r²SCAN gives Ga2 Hf2 Ru5 (P-3m1, trigonal) a shear modulus G of 99 GPa and a Young's modulus of 257 GPa.
r²SCAN gives Al4 Ni3 O9 (P-1, triclinic) a ΔHf of -2.48 eV per atom.
r²SCAN gives Bi1 Ga1 O3 (I4/m, tetragonal) a volume of 14.1 Å³ per atom.
r²SCAN gives Fe1 Ir5 La4 (C2/m, monoclinic) a maximum local magnetic moment of 2.98 Bohr magnetons, a net magnetization of 0.00 T, a magnitude of the spin polarization at the Fermi level of 0.00 % and an energetic preference for ferromagnetism over the lowest-lying alternative ordering of -15 meV per magnetic atom.
r2SCAN+rVV10 gives F1 O4 Te1 V1 (P2_1, monoclinic) a computed minimum vertical gap between the valence and conduction bands of 2.64 eV.
r2SCAN+rVV10 gives Li2Hg3Cd6GeTe4Se8 (P-4) a density of 5.96 g/cm^3 and an atomisation energy per atom of 2.60 eV per atom.
r²SCAN gives Li2 Na1 Nb1 O12 Si4 (P2/c, monoclinic) a shear modulus G of 52 GPa and a Young's modulus of 128 GPa.
r2SCAN+rVV10 gives the (001) surface of Sb4TeSe5 (P21/c) a surface energy per unit area of 0.19 J/m^2.
r2SCAN+rVV10 gives Al1 C4 N1 Si4 (R3m, rhombohedral) a bulk elastic modulus of 225 GPa.
HSE06 gives BeSiP2 (I-42d) a volume of 16.6 Å³ per atom.
r²SCAN predicts that Fe1 Si2 Zr1 (Pbam, orthorhombic) has a volume of 14.5 Å³ per atom.
r2SCAN+rVV10 predicts that the (101) face of silicon ditelluride (SiTe2) (I4_1/a, tetragonal) (remark: perhaps lowered by a distortion) has a surface energy per unit area of 0.20 J/m^2.
HSE06 gives PdCrO4 (Cmmm) a computed band gap Eg of 1.47 eV.
When Y2Ni17 (P63/mmc) is measured, the density is 8.126 g/cm³ (from lattice constants). r²SCAN predicts that Th2Ni17-type Y2Ni17 has a density of 8.39 g/cm^3, an energy above the lowest-energy combination of other phases of 12 meV per atom, an atomisation energy per atom of 4.77 eV per atom and a density of states at the Fermi level of 0.98 per eV per atom.
HSE06+D3 gives Zn(HF)F2·H2O (Cmc21) a computed band gap Eg of 6.75 eV.
As measured, AgF (Fm-3m) has a volume of 14.89 Å³/atom (diffraction). rev-vdW-DF2 predicts that silver monofluoride (AgF) (Cmcm, orthorhombic) has a volume of 14.4 Å³ per atom.
In the lab, La2 Mn2 O3 Se2 (I4/mmm) shows an ordered moment of 4.223 μB (for Mn, 12 K, time-of-flight neutron powder diffraction). HSE06 predicts that La2 Mn2 O3 Se2 (I4/mmm, tetragonal) has a maximum local magnetic moment of 4.02 Bohr magnetons, a net magnetization of 0.00 T and an energetic preference for ferromagnetism over the lowest-lying alternative ordering of -143 meV per magnetic atom.
r²SCAN predicts that NbMnSi (Pnma) has a maximum local magnetic moment of 2.40 Bohr magnetons, a net magnetization of 0.58 T, a magnitude of the spin polarization at the Fermi level of 27 % and an energetic preference for ferromagnetism over the lowest-lying alternative ordering of 41 meV per magnetic atom.
r²SCAN predicts that Bi1 Ca1 F6 K1 (Cmcm, orthorhombic) has a volume of 15.2 Å³ per atom.
r²SCAN predicts that the (10-10) face of lutetium orthoaluminate (LuAlO3) (P6_3/mmc, hexagonal) has a surface energy per unit area of 1.10 J/m^2.
r2SCAN+rVV10 gives the (11-1) face of Tl(OH)F2·H2O (Cm, monoclinic) a surface energy per unit area of 0.52 J/m^2.
r2SCAN+U predicts that a neutral O monovacancy in Mn2 O20 Ta6 Zn3 (P1, triclinic) has a vacancy-induced change in total magnetic moment of 0.02 Bohr magnetons.
r²SCAN predicts that Ta2Ru3Hg2 (I4/mmm) has a volume of 17.3 Å³ per atom.
As measured, B1 C2 N1 (cubic) has a bulk modulus of 282 GPa. r2SCAN+rVV10 gives B1 C2 N1 (Cm, monoclinic) a bulk elastic modulus of 154 GPa.